Calculated properties

Q: What does PET-MAD-S 1.6+D3(BJ) (machine-learned potential) give for Sn3PtS6Se2 (space group Cm, monoclinic) (remark: without LO-TO splitting)?
A: The ω_max(Γ) is 350 cm⁻¹.

Task: estimate the PBE result for Ni2InAl (space group P4/mmm) (remark: without LO-TO splitting).
Answer: ω_max(Γ) 257 cm⁻¹

Task: estimate the MACE-MPA-0 (machine-learned potential) result for a sheet of ZnO (remark: without LO-TO splitting).
Answer: ω_max(Γ) 370 cm⁻¹

Q: What does PET-OMat-S (machine-learned potential) give for the Ni-Ag-Sn compound Ni3Ag3Sn2 (space group Pm, monoclinic) (remark: without LO-TO splitting)?
A: The ω_max(Γ) is 215 cm⁻¹.

Q: What does PBE give for CsBa2AsBr2 (space group P-6m2, hexagonal) (-0.75% (0001) biaxial strain) (remark: without LO-TO splitting)?
A: The ω_max(Γ) is 155 cm⁻¹.

Q: What does PBE give for A15 V3Ir (remark: without LO-TO splitting)?
A: The ω_max(Γ) is 325 cm⁻¹.

Task: estimate the r2SCAN result for 2H-CuInO2 (space group P6_3/mmc, hexagonal) (+1.2% [11-20]/[0001] shear strain) (remark: without LO-TO splitting).
Answer: ω_max(Γ) 723 cm⁻¹
In the lab, unstrained CuInO2 (3-layer polytype, R-3m) shows a highest zone-centre phonon of 678 cm⁻¹ (powder, Raman).

Q: What does PBEsol give for Al4PAs3 (space group R3m, rhombohedral) (remark: without LO-TO splitting)?
A: The ω_max(Γ) is 431 cm⁻¹.

Q: What does GFN1-xTB (tight binding) give for rocksalt TiC (space group Fm-3m, cubic) (-0.75% (001) biaxial strain) (remark: without LO-TO splitting)?
A: The ω_max(Γ) is 404 cm⁻¹.

Q: What does MACE-MPA-0 (machine-learned potential) give for PbCuHfO4 (lead copper hafnium oxide) (space group I4mm, tetragonal) (remark: without LO-TO splitting)?
A: The ω_max(Γ) is 649 cm⁻¹.

Task: estimate the PBEsol result for β-Si3N4 (space group P6_3/m, hexagonal) (remark: without LO-TO splitting).
Answer: ω_max(Γ) 1040 cm⁻¹
Experiment gives it a highest zone-centre phonon of 1047 cm⁻¹ (Raman).

Task: estimate the PBE result for a sheet of AlN (aluminum nitride) (remark: without LO-TO splitting).
Answer: ω_max(Γ) 855 cm⁻¹

Task: estimate the PET-OMAD-S+D3(BJ) (machine-learned potential) result for InGa3Te4 (indium gallium telluride) (space group P3m1, trigonal) (remark: without LO-TO splitting).
Answer: ω_max(Γ) 283 cm⁻¹

Q: What does GFN1-xTB (tight binding) give for rhombohedral MoS2 (ε_[11-20] = +2.4%, uniaxial) (remark: doubtful: it relaxed to a cell whose proportions differ from the given one's by over 8%; without LO-TO splitting)?
A: The ω_max(Γ) is 398 cm⁻¹.
Experimentally, unstrained MoS2 (P63/mmc) has a highest zone-centre phonon of 470 cm⁻¹ (300 K, infrared reflectivity).

Task: estimate the Tersoff (force field) result for zincblende SiGe (ε_biax = +1.5% in the (001) plane, all other strains zero) (remark: without LO-TO splitting).
Answer: ω_max(Γ) 434 cm⁻¹
When Si0.5Ge0.5 (diamond-type random alloy, Fd-3m) is measured, the highest zone-centre phonon is 490 cm⁻¹ (film, 300 K, Raman scattering).

Q: What does r2SCAN give for R8 Si (ε_[0001] = +0.5%, uniaxial) (remark: without LO-TO splitting)?
A: The ω_max(Γ) is 477 cm⁻¹.
When unstrained Si (Fd-3m) is measured, the highest zone-centre phonon is 520 cm⁻¹ (Raman scattering).